SrC₂-II, -2% [001] uniaxial strain by rSCAN (remark: doubtful) → hole effective mass mh* harmonically averaged over directions 3.230 m0
Ba2ZnMoO6 (Fm-3m), -2.25% biaxial strain in the (001) plane, other dimensions held by PBEsol → total energy per atom referenced to zero strain 14.79 meV per atom, half-trace of the in-plane stress tensor (compression negative) -8.215 GPa
SnZn2O3 (Cmc21) by HSE06@PBE → computed smallest valence-to-conduction band gap at the same k-point 3.181 eV
monoclinic ZrSnS₄ (P2/m) by PBE+D3(BJ) → bulk modulus 35 GPa
B2 CoFe (Pm-3m) by PW91 (remark: doubtful: it includes the strain energy of another functional's geometry) → energy per atom referenced to the C2/m structure -44.48 meV per atom
tetragonal ordered Hf₀.₅Ti₀.₅SiO₄ (I4̄m2), (001) biaxial strain, ε = +1.2% by PBE → hole effective mass mh* harmonically averaged over directions 2.198 m0, half-trace of the in-plane stress tensor (compression negative) 3.879 GPa
cubic KCrF₃, at a pressure of 4 GPa by PBEsol → density of electronic states g(E) within roughly 0.2 eV on either side of the Fermi level 0.172 states/eV per atom, spin polarization P close to the Fermi level 100 %, largest on-site spin moment 3.502 μ_B [measured: KCrF3 (monoclinic perovskite (I112/m), C2/m) at ambient pressure: ordered moment = 3.34 μB (for Cr, 10 K, neutron powder diffraction)]
hexagonal TiMoSe₂S₂ (P6̄m2), (0001) biaxial strain, ε = -2% by PBE+D3(BJ) → volume per atom 18.5 Å3/atom
villiaumite (NaF), (111) biaxial strain, ε = +0.75% by LDA → volume per atom 11.3 Å3/atom [measured: unstrained NaF (Fm-3m): volume = 12.44 Å³/atom (303 K, diffraction)]
orthorhombic PdCu₇ (Pmm2) by PBEsol → ρ_calc 9.582 g/cc, avg. NN distance rNN 2.515 Å, a 2.609 Å, unit cell dimension b 4.185 Å, length of lattice vector c 8.747 Å, average of the 12 shortest interatomic distances from the Cu site 2.562 Å
hexagonal ordered W₀.₅Mo₀.₅Se₂ (P6̄m2), (0001) biaxial strain, ε = +3.6% by PBE+D3(BJ) → total energy per atom referenced to zero strain 33.27 meV per atom, half-trace of the in-plane stress tensor (compression negative) 7.167 GPa
tetragonal Mg₄CuSe₅ (I4/mmm), (001) biaxial strain, ε = +1.5% by RPBE → density of electronic states g(E) within roughly 0.2 eV on either side of the Fermi level 0.327 states/eV per atom